DFT results

* InRu4Nb3 in R-3m, scandium substitutional on niobium (ScNb) (8-fold site), sublattice concentration 1/12: r²SCAN lattice constant a 4.471 Å, lattice constant c 22.00 Å, mean distance from the doped site to its 8 nearest neighbours 2.723 Å, change in volume per atom -0.066 %
* MnMoV2 in Fm-3m, iron substitutional on manganese (Fe_Mn), sublattice concentration 1/8: r²SCAN lattice constant a 5.918 Å, mean distance from the doped site to its 8 nearest neighbours 2.567 Å, change in volume per atom -0.130 %
* CuY2As2 in P6_3/mmc: r²SCAN lattice constant a 4.102 Å, lattice constant c 14.40 Å
* LaGa2Si2 in P-3m1: r²SCAN lattice constant a 4.294 Å, lattice constant c 6.827 Å, density 5.096 g/cm³, mean distance to the nearest neighbour 2.639 Å, shortest distance between two atoms 2.514 Å
* PdIrLa2 in P4/mmm: r²SCAN lattice constant a 3.618 Å, lattice constant c 7.299 Å, density 10.02 g/cm³, mean distance to the nearest neighbour 3.115 Å, shortest distance between two atoms 3.087 Å
* Cu6ScSi2 in P4/mmm: r²SCAN lattice constant a 3.836 Å, lattice constant c 8.066 Å
* CdCuAgGeSe4 in I-4, gold substitutional on cadmium (AuCd), sublattice concentration 1/4: r²SCAN lattice constant a 5.877 Å, lattice constant c 11.33 Å, mean distance from the doped site to its 4 nearest neighbours 2.608 Å, change in volume per atom -0.836 %
* Mn2Ca3O7 in Cmc2_1: r²SCAN (remark: not the ground state) lattice constant a 19.31 Å, lattice constant b 5.240 Å, lattice constant c 5.248 Å [measured: a = 19.418, b = 5.242, c = 5.235 Å (298 K, diffraction, on the paper's own axes)]